Relaxed structures from a DFT study of Hf on La's site in La2O3 (Ia-3)

They can include metastable forms and reference structures, such as a clean host or a free molecule. Learned potentials proposed many of the starting structures, and made any amorphous part.

A periodic cell (HfLa31O48, charge +1), relaxed in r2SCAN with forces of up to 0.13 eV/Å left:
80
Lattice="0 0 -11.3787 0 11.3787 0 11.3787 0 0" pbc="T T T"
La 8.584 2.439 -11.344
La 2.823 3.156 -11.333
O 9.979 10.032 -10.479
O 4.15 1.473 -10.223
O 7.31 4.208 -10.223
O 1.58 7.217 -10.238
O 10.475 1.398 -10.033
O 1.346 10.475 -9.977
O 1.16 4.149 -9.91
O 6.869 7.291 -9.938
O 4.45 9.798 -9.938
O 7.215 1.143 -9.799
O 4.227 4.518 -9.79
O 9.934 6.925 -9.803
La 5.717 2.849 -8.861
La 0.032 8.588 -8.938
La 3.154 0.051 -8.56
La 8.93 11.341 -8.593
La 2.517 5.717 -8.533
La 8.221 5.707 -8.541
La 0.049 2.826 -8.228
La 5.67 8.539 -8.223
O 9.936 4.507 -7.297
O 4.219 6.865 -7.266
O 7.169 10.22 -7.313
O 1.469 1.159 -7.232
O 4.517 1.592 -7.155
O 6.865 4.117 -7.164
O 1.159 7.311 -7.174
O 10.235 9.8 -7.22
O 9.797 1.444 -6.931
O 1.591 4.226 -6.861
O 7.262 7.159 -6.868
O 4.08 9.936 -6.875
La 0 0 -5.69
La 5.687 0.002 -5.693
La 2.849 2.516 -5.663
La 8.536 3.159 -5.711
La -0.001 5.691 -5.693
La 5.687 5.688 -5.69
La 2.84 8.218 -5.674
La 8.53 8.86 -5.721
O 7.298 1.441 -4.511
O 4.111 4.218 -4.515
O 9.786 7.151 -4.524
O 1.581 9.933 -4.453
O 1.142 1.582 -4.162
O 10.219 4.067 -4.212
O 4.512 7.264 -4.22
O 6.859 9.789 -4.23
O 9.906 10.219 -4.151
O 4.207 1.157 -4.069
O 7.161 4.513 -4.119
O 1.442 6.87 -4.086
La 5.707 2.84 -3.167
La 11.328 8.552 -3.157
La 8.861 5.662 -2.852
La 2.441 0.035 -2.791
La 3.159 5.673 -2.841
La 8.224 11.33 -2.824
La 5.662 8.529 -2.519
La 11.339 2.792 -2.446
O 1.443 4.451 -1.585
O 7.151 6.858 -1.591
O 4.159 10.235 -1.584
O 10.216 7.229 -1.472
O 10.031 0.899 -1.399
O 6.924 1.581 -1.448
O 4.506 4.081 -1.448
O 0.901 9.978 -1.352
O 4.065 7.173 -1.16
O 7.229 9.907 -1.162
O 9.791 4.159 -1.143
O 1.398 1.349 -0.904
Hf 0.002 0.002 -0.001
La 0 5.687 -0.004
La 5.685 5.688 -0.005
La 8.553 8.226 -0.048
La 2.786 8.936 -0.038
La 5.689 11.377 -0.003

A periodic cell (HfLa31O48, charge -1), relaxed in r2SCAN with forces of up to 0.27 eV/Å left:
80
Lattice="0 0 -11.3787 0 11.3787 0 11.3787 0 0" pbc="T T T"
La 8.562 8.256 -11.374
La 5.72 11.368 -11.375
La 2.75 3.111 -11.254
Hf 0.293 0.297 -11.083
O 4.243 1.49 -10.259
O 7.294 4.231 -10.221
O 1.587 7.213 -10.214
O 9.822 9.926 -10.182
O 10.339 1.427 -10.042
O 1.333 10.342 -9.953
O 1.119 4.243 -9.889
O 6.844 7.304 -9.923
O 4.473 9.825 -9.917
O 7.212 1.166 -9.792
O 4.202 4.517 -9.775
O 9.924 6.875 -9.798
La 5.724 2.858 -8.871
La 11.357 8.566 -8.908
La 3.115 0.125 -8.63
La 8.883 11.34 -8.551
La 2.508 5.725 -8.521
La 8.215 5.707 -8.535
La 0.126 2.747 -8.268
La 5.653 8.562 -8.203
O 9.926 4.543 -7.297
O 4.226 6.866 -7.262
O 7.146 10.222 -7.288
O 4.516 1.603 -7.176
O 6.867 4.116 -7.154
O 1.49 1.118 -7.137
O 1.157 7.291 -7.149
O 10.232 9.793 -7.139
O 9.823 1.462 -6.905
O 1.602 4.202 -6.862
O 7.261 7.163 -6.851
O 4.08 9.924 -6.833
La 11.367 0.003 -5.661
La 2.857 2.508 -5.655
La 8.561 3.177 -5.724
La 5.693 5.692 -5.686
La 11.372 5.685 -5.705
La 2.841 8.212 -5.672
La 8.53 8.862 -5.693
La 5.672 11.374 -5.694
O 7.306 1.454 -4.535
O 4.115 4.225 -4.512
O 9.787 7.152 -4.528
O 1.582 9.924 -4.503
O 1.166 1.585 -4.167
O 10.217 4.095 -4.228
O 4.528 7.261 -4.216
O 6.854 9.79 -4.229
O 4.231 1.158 -4.087
O 7.162 4.529 -4.115
O 1.453 6.842 -4.074
O 9.914 10.211 -4.099
La 5.706 2.842 -3.165
La 0.004 8.561 -3.124
La 8.256 0.003 -2.816
La 3.174 5.654 -2.817
La 8.857 5.697 -2.846
La 2.472 11.358 -2.81
La 11.339 2.828 -2.495
La 5.692 8.531 -2.521
O 9.93 1.194 -1.552
O 1.461 4.472 -1.554
O 7.148 6.854 -1.587
O 4.244 10.232 -1.588
O 6.878 1.581 -1.456
O 4.544 4.083 -1.455
O 10.21 7.282 -1.465
O 1.198 9.822 -1.455
O 4.092 7.149 -1.16
O 7.281 9.913 -1.168
O 9.787 4.242 -1.148
O 1.425 1.334 -1.037
La 8.566 2.47 -0.02
La 0.003 5.72 -0.013
La 5.683 5.674 -0.004
La 2.829 8.885 -0.041

A periodic cell (HfLa31O48, atomic moments summing to 0.4 μB), relaxed in r2SCAN:
80
Lattice="0 0 -11.3787 0 11.3787 0 11.3787 0 0" pbc="T T T"
La 5.673 0 -11.366
La 8.579 2.451 -11.35
La 11.375 5.708 -11.37
La 2.818 3.155 -11.34
O 9.982 10.046 -10.486
O 4.132 1.469 -10.232
O 7.301 4.21 -10.227
O 1.591 7.229 -10.24
O 10.464 1.414 -10.048
O 1.356 10.526 -10.039
O 1.155 4.152 -9.919
O 6.869 7.294 -9.936
O 4.444 9.785 -9.927
O 7.201 1.151 -9.8
O 4.22 4.519 -9.795
O 9.932 6.912 -9.797
La 5.691 2.841 -8.861
La 0.086 8.636 -8.879
La 8.918 11.341 -8.595
La 2.5 5.712 -8.526
La 8.217 5.709 -8.542
La 3.111 11.367 -8.493
La 0.037 2.831 -8.228
La 5.675 8.551 -8.212
O 9.917 4.502 -7.293
O 4.202 6.874 -7.286
O 7.171 10.236 -7.315
O 1.477 1.243 -7.243
O 6.854 4.107 -7.161
O 1.105 7.209 -7.177
O 10.152 9.772 -7.237
O 4.522 1.591 -7.138
O 9.794 1.436 -6.956
O 1.588 4.226 -6.853
O 7.254 7.155 -6.866
O 4.19 9.926 -6.822
La 0.069 11.307 -5.767
La 5.702 0.006 -5.685
La 2.852 2.53 -5.663
La 8.541 3.148 -5.712
La 5.667 5.704 -5.697
La 11.371 5.679 -5.689
La 2.781 8.268 -5.74
La 8.521 8.861 -5.721
O 7.308 1.456 -4.498
O 4.111 4.235 -4.51
O 9.77 7.145 -4.514
O 1.599 9.924 -4.389
O 1.164 1.585 -4.173
O 10.202 4.059 -4.205
O 4.516 7.278 -4.226
O 6.87 9.795 -4.213
O 9.918 10.201 -4.163
O 4.221 1.173 -4.056
O 7.149 4.524 -4.124
O 1.428 6.869 -4.093
La 5.708 2.849 -3.158
La 11.334 8.555 -3.154
La 3.15 5.699 -2.855
La 8.85 5.662 -2.852
La 2.442 0.045 -2.793
La 8.237 11.337 -2.831
La 11.338 2.791 -2.464
La 5.653 8.538 -2.521
O 1.437 4.462 -1.596
O 7.145 6.862 -1.591
O 4.162 10.245 -1.574
O 10.207 7.234 -1.468
O 10.02 0.917 -1.416
O 6.918 1.584 -1.444
O 4.509 4.095 -1.448
O 0.883 9.988 -1.36
O 4.061 7.18 -1.16
O 7.236 9.913 -1.156
O 9.789 4.167 -1.144
O 1.387 1.366 -0.925
Hf 11.374 0.009 -0.009
La 5.681 5.698 0.001
La 8.562 8.228 -0.026
La 2.779 8.948 -0.039

A periodic cell (HfLa31O48, charge +1), relaxed in r2SCAN with forces of up to 0.15 eV/Å left:
80
Lattice="0 0 -11.3787 0 11.3787 0 11.3787 0 0" pbc="T T T"
La 5.671 0.031 -11.359
La 2.824 3.161 -11.359
La 8.541 8.228 -11.366
La 0.055 0.056 -11.339
La 2.877 8.916 -11.317
O 7.257 4.23 -10.213
O 1.593 7.199 -10.199
O 9.873 9.942 -10.209
O 3.889 1.331 -10.009
O 10.215 1.6 -9.908
O 1.151 4.121 -9.927
O 6.813 7.315 -9.917
O 7.134 1.175 -9.796
O 4.212 4.496 -9.79
O 9.918 6.887 -9.77
O 4.47 9.987 -9.785
O 1.682 10.392 -9.604
La 5.658 2.822 -8.851
La 0.045 8.564 -8.85
Hf 3.214 0.001 -8.535
La 8.869 0.001 -8.539
La 2.512 5.691 -8.535
La 8.201 5.687 -8.537
La 0.044 2.816 -8.224
La 5.66 8.555 -8.222
O 1.682 0.991 -7.47
O 4.47 1.392 -7.285
O 9.915 4.49 -7.298
O 4.213 6.882 -7.283
O 7.13 10.211 -7.281
O 6.812 4.06 -7.156
O 10.217 9.784 -7.169
O 1.147 7.258 -7.146
O 3.887 10.046 -7.063
O 9.874 1.434 -6.863
O 1.593 4.18 -6.875
O 7.258 7.145 -6.861
La 2.876 2.464 -5.754
La 8.538 3.146 -5.706
La 5.679 5.694 -5.691
La 11.372 5.668 -5.691
La 2.821 8.216 -5.715
La 8.534 8.855 -5.703
La 0.06 11.319 -5.732
La 5.667 11.349 -5.71
O 7.249 1.429 -4.569
O 4.091 4.205 -4.554
O 9.802 7.153 -4.525
O 1.604 9.899 -4.494
O 1.18 1.574 -4.306
O 4.219 1.137 -4.152
O 10.2 4.093 -4.238
O 4.511 7.295 -4.238
O 6.844 9.787 -4.229
O 7.146 4.513 -4.12
O 1.46 6.856 -4.121
O 9.939 10.228 -4.135
La 5.675 2.838 -3.197
La -0.001 8.537 -3.152
La 2.516 0 -2.838
La 3.167 5.693 -2.849
La 8.845 5.693 -2.849
La 8.208 11.376 -2.845
La 0.003 2.847 -2.541
La 5.674 8.539 -2.5
O 9.941 1.153 -1.565
O 1.464 4.527 -1.571
O 7.145 6.865 -1.574
O 6.843 1.591 -1.467
O 4.511 4.088 -1.46
O 10.201 7.285 -1.457
O 4.223 10.239 -1.535
O 1.178 9.8 -1.383
O 1.599 1.482 -1.192
O 9.803 4.23 -1.174
O 4.091 7.175 -1.138
O 7.249 9.944 -1.124
La 8.536 2.529 -0.005
La 5.68 5.684 -0.003
La 11.37 5.71 -0.002

A periodic cell (HfLa31O48, charge -1), relaxed in r2SCAN with forces of up to 0.13 eV/Å left:
80
Lattice="0 0 -11.3787 0 11.3787 0 11.3787 0 0" pbc="T T T"
La 5.652 5.698 -11.364
La 2.919 8.913 -11.356
La 5.706 11.334 -11.359
La 0.076 0.126 -11.349
La 2.733 3.145 -11.296
La 8.521 8.239 -11.344
O 4.062 1.344 -10.217
O 7.223 4.214 -10.223
O 1.598 7.256 -10.206
O 9.891 9.956 -10.211
O 4.738 9.614 -10.069
O 10.142 1.637 -9.931
O 1.049 4.271 -9.918
O 6.888 7.226 -9.898
O 7.14 1.168 -9.797
O 4.18 4.496 -9.793
O 9.935 6.914 -9.751
O 1.706 10.451 -9.657
La 5.649 2.813 -8.89
La 0.053 8.592 -8.851
Hf 2.8 0.535 -8.779
La 8.872 0.015 -8.551
La 2.48 5.702 -8.53
La 8.2 5.683 -8.545
La 0.042 2.82 -8.283
La 5.648 8.552 -8.181
O 4.24 1.452 -7.406
O 1.499 1.018 -7.302
O 9.891 4.54 -7.27
O 4.196 6.791 -7.282
O 7.182 10.228 -7.316
O 6.794 4.017 -7.157
O 1.121 7.269 -7.155
O 10.22 9.786 -7.157
O 9.812 1.449 -6.86
O 1.558 4.206 -6.85
O 7.277 7.117 -6.839
O 4.37 9.659 -6.489
La 5.666 11.356 -5.77
La 2.828 2.493 -5.724
La 8.542 3.16 -5.705
La 5.666 5.664 -5.7
La 11.35 5.688 -5.7
La 2.847 8.179 -5.657
La 8.521 8.858 -5.702
La 11.372 11.35 -5.689
O 7.284 1.468 -4.537
O 4.083 4.185 -4.548
O 9.779 7.167 -4.516
O 1.563 9.899 -4.501
O 1.141 1.596 -4.281
O 4.221 1.168 -4.181
O 10.193 4.119 -4.231
O 4.533 7.196 -4.192
O 6.87 9.813 -4.239
O 7.136 4.524 -4.106
O 1.433 6.828 -4.056
O 9.921 10.215 -4.113
La 5.676 2.826 -3.176
La 11.374 8.549 -3.141
La 2.524 0.004 -2.875
La 8.211 0.011 -2.859
La 3.171 5.653 -2.823
La 8.83 5.708 -2.845
La 11.373 2.877 -2.539
La 5.687 8.535 -2.543
O 9.938 1.203 -1.589
O 1.433 4.542 -1.56
O 7.13 6.864 -1.57
O 4.241 10.236 -1.634
O 6.856 1.576 -1.478
O 4.533 4.091 -1.456
O 10.165 7.326 -1.455
O 1.175 9.838 -1.415
O 1.601 1.502 -1.271
O 9.776 4.271 -1.167
O 4.079 7.163 -1.166
O 7.301 9.919 -1.178
La 8.51 2.543 -0.022
La 11.372 5.769 -0.016

A periodic cell (HfLa31O48, atomic moments summing to 0.4 μB), relaxed in r2SCAN:
80
Lattice="0 0 -11.3787 0 11.3787 0 11.3787 0 0" pbc="T T T"
La 8.532 2.532 -11.377
La 8.532 8.246 -11.369
La 0.04 0.061 -11.332
La 2.876 8.913 -11.32
O 7.258 4.242 -10.202
O 1.59 7.192 -10.196
O 9.853 9.941 -10.199
O 3.847 1.347 -9.955
O 10.197 1.594 -9.889
O 1.133 4.113 -9.925
O 6.815 7.33 -9.912
O 7.111 1.197 -9.799
O 4.218 4.487 -9.797
O 9.915 6.881 -9.772
O 4.437 10.002 -9.786
O 1.658 10.383 -9.58
La 5.649 2.819 -8.838
La 0.034 8.561 -8.846
La 2.509 5.669 -8.552
La 8.848 0.003 -8.536
La 8.196 5.694 -8.532
Hf 3.206 11.372 -8.535
La 0.041 2.811 -8.224
La 5.653 8.569 -8.239
O 1.67 0.981 -7.454
O 4.472 1.39 -7.273
O 9.911 4.496 -7.296
O 4.211 6.881 -7.297
O 7.133 10.198 -7.286
O 1.14 7.253 -7.151
O 10.213 9.783 -7.163
O 6.805 4.061 -7.146
O 3.887 10.035 -7.059
O 9.863 1.434 -6.852
O 1.589 4.178 -6.877
O 7.251 7.147 -6.853
La 2.878 2.451 -5.752
La 8.52 3.146 -5.687
La 5.67 5.679 -5.679
La 11.372 5.667 -5.688
La 2.816 8.219 -5.713
La 8.536 8.848 -5.692
La 0.069 11.324 -5.717
La 5.667 11.348 -5.716
O 7.24 1.425 -4.573
O 4.071 4.197 -4.551
O 9.803 7.151 -4.524
O 1.616 9.907 -4.493
O 1.177 1.591 -4.294
O 4.215 1.114 -4.218
O 10.191 4.098 -4.239
O 4.51 7.295 -4.247
O 6.848 9.777 -4.241
O 7.139 4.528 -4.111
O 1.455 6.861 -4.126
O 9.952 10.222 -4.131
La 5.621 2.793 -3.135
La 0.021 8.548 -3.148
La 8.215 0.005 -2.846
La 2.565 0.057 -2.789
La 3.171 5.701 -2.843
La 8.844 5.691 -2.843
La 11.368 2.842 -2.534
La 5.68 8.54 -2.5
O 9.937 1.142 -1.559
O 1.464 4.524 -1.597
O 7.155 6.873 -1.566
O 6.936 1.611 -1.486
O 4.54 4.196 -1.475
O 10.207 7.296 -1.453
O 4.218 10.162 -1.548
O 1.176 9.809 -1.369
O 1.504 1.491 -1.171
O 9.803 4.238 -1.167
O 7.249 9.952 -1.161
O 4.086 7.182 -1.127
La 5.597 0.102 -0.048
La 2.867 3.12 -0.045
La 0.006 5.698 -0.006
La 5.676 5.698 0.001

A periodic cell (HfLa31O48, charge +2, atomic moments summing to 0.9 μB), relaxed in r2SCAN with forces of up to 0.12 eV/Å left:
80
Lattice="0 0 -11.3787 0 11.3787 0 11.3787 0 0" pbc="T T T"
La 5.695 0.032 -11.376
La 0.007 0.081 -11.375
La 2.817 3.162 -11.36
La 8.535 8.23 -11.371
La 2.877 8.894 -11.355
O 7.25 4.237 -10.218
O 1.584 7.24 -10.185
O 9.882 9.941 -10.205
O 3.97 1.344 -10.029
O 10.199 1.61 -9.926
O 1.143 4.138 -9.931
O 6.809 7.316 -9.923
O 7.14 1.177 -9.797
O 4.212 4.5 -9.798
O 9.914 6.881 -9.762
O 4.438 9.99 -9.781
O 1.681 10.498 -9.465
La 5.676 2.842 -8.861
La 11.372 8.529 -8.82
Hf 3.387 0 -8.537
La 8.865 0 -8.536
La 2.513 5.689 -8.538
La 8.195 5.688 -8.538
La 11.373 2.849 -8.252
La 5.677 8.536 -8.213
O 1.678 0.876 -7.612
O 4.437 1.389 -7.289
O 9.914 4.498 -7.31
O 4.212 6.877 -7.277
O 7.138 10.203 -7.277
O 6.808 4.06 -7.15
O 1.143 7.242 -7.14
O 10.197 9.77 -7.146
O 3.971 10.036 -7.044
O 9.88 1.439 -6.869
O 1.586 4.139 -6.888
O 7.252 7.139 -6.857
La 2.877 2.486 -5.716
La 8.536 3.151 -5.701
La 5.683 5.694 -5.689
La 11.371 5.664 -5.68
La 2.82 8.216 -5.712
La 8.525 8.831 -5.682
La 0.005 11.299 -5.697
La 5.694 11.347 -5.696
O 7.258 1.436 -4.561
O 4.057 4.179 -4.572
O 9.805 7.145 -4.521
O 1.596 9.903 -4.494
O 1.18 1.577 -4.329
O 4.229 1.148 -4.151
O 10.195 4.091 -4.238
O 4.506 7.289 -4.234
O 6.842 9.791 -4.226
O 7.133 4.515 -4.115
O 1.462 6.848 -4.117
O 9.942 10.224 -4.123
La 5.684 2.844 -3.181
La 0.002 8.516 -3.146
La 8.211 0.002 -2.848
La 3.157 5.69 -2.847
La 8.841 5.69 -2.848
La 2.532 11.377 -2.847
La 0.003 2.862 -2.547
La 5.687 8.54 -2.512
O 9.944 1.154 -1.573
O 1.462 4.532 -1.579
O 7.134 6.866 -1.579
O 6.839 1.59 -1.467
O 4.503 4.094 -1.458
O 10.194 7.287 -1.456
O 4.228 10.232 -1.537
O 1.178 9.797 -1.364
O 1.599 1.475 -1.201
O 9.806 4.234 -1.173
O 4.059 7.202 -1.121
O 7.261 9.946 -1.133
La 8.525 2.546 -0.013
La 5.683 5.687 -0.004
La 11.372 5.714 -0.014

A periodic cell (HfLa63O96, charge +1), relaxed in r2SCAN:
160
Lattice="-11.3787 -11.3787 0 -11.3787 0 -11.3787 0 -11.3787 -11.3787" pbc="T T T"
O -12.781 -12.724 -21.852
O -15.892 -15.464 -21.304
O -18.541 -18.232 -21.172
La -13.829 -11.411 -19.964
La -14.544 -17.05 -19.915
La -17.068 -14.219 -19.583
La -11.342 -8.552 -19.602
O -15.578 -12.53 -18.679
O -18.534 -15.899 -18.64
O -12.528 -12.961 -18.595
O -9.91 -10.219 -18.63
O -18.233 -21.173 -18.54
O -15.902 -18.641 -18.533
O -12.97 -9.928 -18.31
O -21.174 -18.539 -18.232
O -15.482 -15.599 -18.234
La -14.221 -19.583 -17.066
La -17.065 -17.064 -17.064
La -11.38 -17.067 -17.067
La -14.222 -13.891 -17.083
La -11.378 -11.374 -17.066
La -8.525 -8.861 -17.057
La -19.917 -14.543 -17.05
O -15.465 -21.304 -15.89
O -18.642 -18.532 -15.9
O -12.973 -15.612 -15.909
O -9.808 -12.84 -15.915
O -15.483 -9.921 -15.911
O -12.532 -18.679 -15.576
O -18.235 -15.481 -15.6
O -15.911 -12.971 -15.613
O -10.227 -9.797 -15.605
O -12.539 -7.28 -15.612
O -15.601 -18.234 -15.481
O -21.306 -15.891 -15.463
O -9.924 -15.911 -15.481
O -12.845 -12.537 -15.505
O -7.144 -10.217 -15.476
La -11.384 -14.224 -14.556
La -17.051 -19.914 -14.542
La -19.585 -17.066 -14.22
La -13.893 -17.082 -14.22
La -14.557 -11.383 -14.225
La -8.87 -11.378 -14.224
La -3.156 -11.416 -14.204
La -13.897 -5.701 -14.23
La -17.085 -14.22 -13.891
La -5.7 -14.233 -13.897
La -11.38 -8.533 -13.888
La -11.414 -19.964 -13.827
O -9.93 -18.31 -12.969
O -15.615 -15.909 -12.971
O -18.597 -12.526 -12.961
O -7.153 -12.53 -12.96
O -12.845 -10.222 -12.966
O -9.917 -6.842 -12.95
O -12.726 -21.853 -12.778
O -12.539 -15.504 -12.844
O -10.223 -12.965 -12.844
O -15.916 -9.807 -12.84
O -4.448 -9.788 -12.827
O -6.848 -7.275 -12.834
O -12.538 -4.127 -12.846
O -21.854 -12.778 -12.724
O -12.963 -18.596 -12.527
O -18.681 -15.576 -12.53
O -7.282 -15.613 -12.539
O -15.506 -12.844 -12.538
O -4.128 -12.847 -12.537
O -9.791 -9.913 -12.535
O -12.96 -7.152 -12.53
La -11.376 -17.064 -11.377
La -5.69 -17.067 -11.378
La -14.226 -14.555 -11.383
La -8.534 -13.887 -11.38
La -19.966 -13.828 -11.412
La -17.066 -11.377 -11.375
La -11.38 -11.378 -11.379
La -5.694 -11.381 -11.381
Hf -0.001 -11.377 -11.378
La -14.225 -8.869 -11.379
La -8.534 -8.201 -11.372
La -11.383 -5.691 -11.38
La -5.691 -5.688 -11.377
La -14.205 -3.154 -11.415
La -8.553 -19.602 -11.341
La -2.795 -8.928 -11.345
O -9.798 -15.604 -10.226
O -12.967 -12.843 -10.222
O -18.63 -9.91 -10.22
O -7.254 -9.913 -10.218
O -4.079 -7.181 -10.226
O -15.477 -7.144 -10.218
O -9.796 -4.16 -10.229
O -0.905 -9.977 -10.032
O -10.033 -0.904 -9.977
O -10.22 -18.629 -9.91
O -15.912 -15.481 -9.922
O -18.312 -12.969 -9.929
O -6.845 -12.95 -9.916
O -12.536 -9.79 -9.913
O -10.221 -7.251 -9.912
O -12.842 -15.915 -9.807
O -9.915 -12.535 -9.792
O -15.605 -10.227 -9.797
O -4.162 -10.23 -9.795
O -7.145 -6.847 -9.785
O -12.829 -4.446 -9.788
La -11.379 -14.224 -8.869
La -17.058 -8.525 -8.861
La -5.677 -8.537 -8.864
La -11.346 -2.792 -8.928
La -19.603 -11.341 -8.552
La -8.861 -17.056 -8.525
La -13.888 -11.378 -8.533
La -8.205 -11.375 -8.53
La -8.866 -5.674 -8.536
La -3.175 -5.69 -8.537
La -11.374 -8.532 -8.2
La -5.706 -2.841 -8.214
O -15.613 -12.538 -7.281
O -9.914 -10.219 -7.251
O -1.453 -6.865 -7.293
O -12.836 -6.845 -7.275
O -7.158 -4.521 -7.276
O -12.53 -12.959 -7.152
O -4.524 -7.276 -7.157
O -10.227 -4.076 -7.18
O -10.219 -15.475 -7.144
O -6.85 -9.786 -7.143
O -4.116 -4.224 -6.856
O -7.293 -1.452 -6.866
O -7.277 -12.835 -6.846
O -12.951 -9.916 -6.842
O -9.787 -7.143 -6.846
La -14.232 -13.896 -5.701
La -11.381 -11.381 -5.69
La -5.692 -11.378 -5.688
La -8.537 -8.864 -5.673
La -2.842 -8.214 -5.705
La -5.694 -5.693 -5.694
La -0.001 -5.688 -5.689
La -8.537 -3.173 -5.69
La -5.689 0 -5.689
O -7.277 -7.157 -4.522
O -1.585 -4.216 -4.523
O -9.789 -12.827 -4.446
O -10.231 -9.794 -4.16
O -6.857 -4.116 -4.224
O -4.524 -1.584 -4.217
O -12.848 -12.537 -4.126
O -7.182 -10.225 -4.076
O -4.225 -6.856 -4.116
La -11.416 -14.204 -3.153
La -5.691 -8.536 -3.172
La -8.931 -11.344 -2.791
La -8.216 -5.705 -2.842
O -4.217 -4.525 -1.583
O -6.868 -7.292 -1.452
O -9.979 -10.032 -0.902

A periodic cell (HfLa63O96, charge -1), relaxed in r2SCAN:
160
Lattice="-11.3787 -11.3787 0 -11.3787 0 -11.3787 0 -11.3787 -11.3787" pbc="T T T"
O -12.766 -12.729 -21.859
O -15.898 -15.488 -21.301
O -18.542 -18.235 -21.18
La -13.843 -11.416 -19.972
La -14.533 -17.055 -19.915
La -17.047 -14.213 -19.601
La -11.355 -8.554 -19.616
O -15.576 -12.518 -18.656
O -18.527 -15.895 -18.646
O -12.53 -12.966 -18.594
O -9.911 -10.216 -18.634
O -18.234 -21.182 -18.541
O -15.895 -18.646 -18.528
O -12.973 -9.93 -18.303
O -21.182 -18.541 -18.231
O -15.482 -15.601 -18.231
La -17.069 -17.069 -17.069
La -11.38 -17.066 -17.066
La -19.916 -14.534 -17.053
La -14.221 -13.897 -17.082
La -17.067 -11.38 -17.064
La -11.374 -11.374 -17.073
La -8.525 -8.851 -17.064
La -11.378 -5.692 -17.065
La -14.214 -19.601 -17.047
O -15.485 -21.303 -15.895
O -18.647 -18.529 -15.893
O -12.969 -15.611 -15.907
O -9.803 -12.838 -15.904
O -15.49 -9.918 -15.905
O -12.519 -18.66 -15.576
O -18.234 -15.484 -15.6
O -15.908 -12.97 -15.608
O -10.219 -9.795 -15.607
O -12.542 -7.274 -15.609
O -15.602 -18.234 -15.482
O -21.302 -15.895 -15.479
O -9.917 -15.907 -15.491
O -12.843 -12.544 -15.503
O -7.146 -10.215 -15.482
La -17.052 -19.917 -14.533
La -11.378 -14.228 -14.549
La -19.598 -17.052 -14.214
La -13.895 -17.084 -14.221
La -14.549 -11.379 -14.227
La -8.857 -11.372 -14.221
La -3.136 -11.405 -14.207
La -13.908 -5.694 -14.229
La -17.081 -14.222 -13.894
La -5.693 -14.232 -13.908
La -11.384 -8.537 -13.9
La -11.413 -19.971 -13.843
O -9.929 -18.303 -12.971
O -15.61 -15.91 -12.97
O -18.595 -12.533 -12.967
O -7.151 -12.538 -12.96
O -12.844 -10.223 -12.958
O -9.919 -6.855 -12.954
O -12.726 -21.859 -12.766
O -12.546 -15.505 -12.843
O -10.224 -12.958 -12.845
O -15.905 -9.802 -12.836
O -4.449 -9.785 -12.825
O -6.85 -7.266 -12.837
O -12.545 -4.125 -12.843
O -21.856 -12.769 -12.726
O -12.966 -18.596 -12.53
O -18.66 -15.577 -12.52
O -7.273 -15.609 -12.54
O -15.505 -12.843 -12.542
O -4.124 -12.844 -12.545
O -9.797 -9.912 -12.533
O -12.961 -7.152 -12.538
La -8.555 -19.62 -11.355
La -17.065 -17.068 -11.379
La -11.373 -17.074 -11.373
La -14.227 -14.552 -11.378
La -8.538 -13.902 -11.384
La -19.971 -13.841 -11.413
La -17.074 -11.372 -11.374
La -11.379 -11.379 -11.377
La -5.682 -11.385 -11.379
La -14.222 -8.857 -11.37
La -8.529 -8.207 -11.378
La -11.382 -5.684 -11.382
La -14.208 -3.139 -11.402
La -2.785 -8.914 -11.338
O -9.795 -15.607 -10.216
O -12.961 -12.846 -10.221
O -18.635 -9.912 -10.217
O -7.252 -9.915 -10.212
O -4.096 -7.183 -10.236
O -15.484 -7.148 -10.215
O -9.79 -4.163 -10.227
O -0.898 -9.986 -10.026
O -10.026 -0.9 -9.985
O -10.217 -18.635 -9.91
O -15.906 -15.491 -9.919
O -18.302 -12.974 -9.929
O -6.854 -12.958 -9.919
O -12.533 -9.797 -9.911
O -10.212 -7.254 -9.913
O -12.837 -15.904 -9.803
O -9.913 -12.534 -9.796
O -15.608 -10.221 -9.795
O -4.161 -10.226 -9.789
O -7.145 -6.848 -9.787
O -12.826 -4.452 -9.786
La -11.372 -14.223 -8.856
La -17.065 -8.526 -8.85
La -5.675 -8.538 -8.862
La -11.338 -2.787 -8.912
La -19.619 -11.355 -8.553
La -8.852 -17.065 -8.525
La -13.901 -11.384 -8.537
La -8.206 -11.38 -8.528
La -8.863 -5.676 -8.537
La -3.158 -5.706 -8.544
La -11.379 -8.529 -8.206
La -5.702 -2.842 -8.22
O -15.608 -12.544 -7.274
O -9.914 -10.214 -7.254
O -12.839 -6.851 -7.265
O -1.456 -6.858 -7.272
O -7.156 -4.525 -7.276
O -12.537 -12.961 -7.15
O -4.523 -7.274 -7.157
O -10.235 -4.096 -7.181
O -10.215 -15.483 -7.143
O -6.848 -9.789 -7.146
O -12.955 -9.92 -6.852
O -4.108 -4.231 -6.861
O -7.272 -1.457 -6.859
O -7.265 -12.84 -6.85
O -9.789 -7.146 -6.848
La -14.229 -13.909 -5.693
La -11.382 -11.381 -5.683
La -8.536 -8.862 -5.675
La -2.841 -8.222 -5.702
La -5.689 -5.689 -5.689
La -8.544 -3.157 -5.706
La -5.69 -0.002 -5.69
O -7.275 -7.156 -4.524
O -1.578 -4.219 -4.519
O -9.785 -12.827 -4.449
O -10.227 -9.791 -4.163
O -6.86 -4.111 -4.231
O -4.518 -1.58 -4.217
O -12.843 -12.546 -4.123
O -7.182 -10.236 -4.096
O -4.231 -6.86 -4.111
La -5.706 -8.544 -3.157
La -11.405 -14.207 -3.138
La -8.913 -11.338 -2.785
La -8.222 -5.7 -2.84
O -4.216 -4.52 -1.579
O -6.859 -7.273 -1.456
O -9.985 -10.027 -0.9
La -5.691 -5.69 0
Hf -0.001 -0.002 0
